Formula	Space group	System	measured	Method	Remark	Result
BaCu₃O₄	Cmmm	Mn(Cu) center (site 2 of 2), 1 out of 12	-	DFT-r2SCAN	doubtful: the moment doesn't fit the electron count, so bands are partly filled on this k-mesh	net spin moment of the cell 7.772 μB; largest spin moment on one atom 3.323 μB
alpha-WO₃	P4/ncc	Rh(W) center, 25% Rh doping	-	DFT-r2SCAN	-	largest spin moment on one atom 0.990 μB
Na₂SrSnI₆	R3	Hg(Na) center (site 2 of 2), 1 out of 6	-	DFT-r2SCAN	-	lattice constant a 8.082 Å; lattice constant c 22.16 Å; mean distance from the doped site to its 6 nearest neighbours 3.318 Å; change in volume per atom 0.611 %
Rb2Sb2SSe3	P1	-	-	DD-RSH-CAM	-	theoretical widest gap near the Fermi level 2.747 eV; theoretical gap between filled and empty levels 2.747 eV
ZnBi₂O₆	P-31m	-	ZnBi2O6 (P42/mnm): band gap = 1.8 eV (approximate, n-type conductor)	HISS	-	theoretical widest gap near the Fermi level 1.890 eV; theoretical gap between filled and empty levels 1.890 eV
VPt₃S₈	P-3m1	Nb(Pt) center (site 1 of 2), 1 out of 9	-	rVV10	-	density of states within about 0.4 eV of the Fermi level 0.414 states/eV per atom; largest spin moment on one atom 1.229 μB
CdZn₂S₃ (10-10)	P31m	5.8 Å thick film	-	DFT-r2SCAN	-	ionization energy 6.21 eV
TiTaZnC (11-20)	R3m	7.7 Å thick film	-	DFT-r2SCAN	-	surface energy 2.36 J/m²
MoZn3	Pm-3m	(111) surface, 8.8 Å film	-	MS1	-	density of states within about 0.2 eV of the Fermi level 0.610 states/eV per atom
W₄MoSi₁₀	Immm	v(W)× center (site 1 of 2), 30-site supercell, all Δμ = 0 relative to the elemental phases	-	DFT-PBEsol	-	formation energy 3.50 eV
alpha-NbPd₃	-	vanadium substituting for palladium (site 2 of 2), 1 out of 27	-	r2SCAN+rVV10	-	density of states within about 0.4 eV of the Fermi level 0.529 states/eV per atom; spin polarisation near the Fermi level 2.34 %; net spin moment of the cell 3.764 μB; largest spin moment on one atom 2.297 μB
Ba₃MnSb₂O₆ (10-10)	P-3m1	5.0 Å thick film	-	DFT-r2SCAN	-	work function 3.43 eV
AgC₄NH₃I	P-1	-	a = 4.592, b = 7.819, c = 9.325 Å (single crystal, 110 K, single-crystal X-ray diffraction, on the paper's own axes)	r2SCAN+D3(BJ)	-	lattice constant a 4.591 Å; lattice constant b 7.577 Å; lattice constant c 9.292 Å
LaPdIn₄	P2₁/m	Cd(In) center (6-fold site), 1 out of 16	-	SG4	-	density of states within about 0.4 eV of the Fermi level 0.372 states/eV per atom
MoBiF₆ (10-10)	R-3	4.9 Å thick film	-	HISS	-	ionization energy 7.17 eV
NaAcTe₂	-	(11-20)-oriented film, film thickness ~9 Å, {110}-oriented with respect to the parent cubic axes, Bi in place of the outermost Ac	-	HSEsol	-	electron affinity 3.81 eV
Sc₂InN₃ (010)	C2/c	14.4 Å thick film	-	DFT-HSE06	-	theoretical band gap 1.41 eV
ZnIn₅Te₈	C2	Znᵢ× center, 28-site supercell, all Δμ = 0 relative to the elemental phases	-	DFT-r2SCAN	doubtful: a reported test of magnetic order or of stability may not show what is said of it	formation energy 0.51 eV
Rb₂MgCdF₆ (110)	Fm-3m	11.9 Å thick film	-	DFT-r2SCAN	-	theoretical band gap 3.47 eV
In₃GaP₃As	Amm2	v(P)× center (next to 4 In), 32-site supercell, all Δμ = 0 relative to the elemental phases	-	DFT-PBEsol	-	formation energy 2.15 eV
laitakarite (Bi₄Se₂S)	-	Bi(Se)× center, 28-site supercell, all Δμ = 0 relative to the elemental phases	-	r2SCAN+D3(BJ)	-	formation energy 0.98 eV
Hf2Ni4ZnIn	P-3m1	-	-	DFT-PBEsol	-	bulk modulus 162 GPa
Cd₃Hg₅Te₈	Cm	Hᵢ× center, calculated in a cell of 32 atoms	-	DFT-r2SCAN	-	largest shift of a host atom 0.796 Å
Ta₂Si	I4/mcm	Mo(Si) center, 1 out of 8	-	PBEsol+DMFT	-	largest lasting moment of a d shell in the paramagnet 0.053 μB; largest instantaneous moment of a d shell 1.705 μB
Zn₂WO₄	C2/c	In(Zn) center, 1 out of 8	-	DFT-HSE06	-	substitution energy 1.00 eV
Pt₂AuZn	P4/mmm	-	-	PET-OMat-S (machine-learned potential)	-	volume 15.7 Å³ per atom
Fe₃Pd₄Ni	C2/m	-	-	DFT-PBEsol	-	lattice constant a 5.339 Å; lattice constant b 5.341 Å; lattice constant c 7.804 Å
Y3ZrAs4	Cmmm	Bi substituting for As (next to 4 Y and 2 Zr), 1 in 16	-	PET-OMat-S (machine-learned potential)	-	substitution energy 1.81 eV
TiPt₆Zn	P4/mmm	-	-	DFT-r2SCAN	-	lattice constant a 3.921 Å; lattice constant c 7.764 Å; density 17.86 g/cm³; mean distance to the nearest neighbour 2.750 Å; mean distance from Zn to its 12 nearest neighbours 2.774 Å
V₁₅Co	Cmmm	Va(V)× center (site 4 of 7), calculated in a cell of 32 atoms	-	r2SCAN+rVV10	-	density of states within about 0.4 eV of the Fermi level 1.340 states/eV per atom
HfNi₂As₂	P-3m1	Cu(Ni) center, 1 out of 12	-	DFT-r2SCAN	-	density of states within about 0.4 eV of the Fermi level 0.546 states/eV per atom
ScSbS₃	P2₁/m	freestanding sheet, N = 2 layers	-	HSE06+D3(BJ)	-	ionization energy 5.92 eV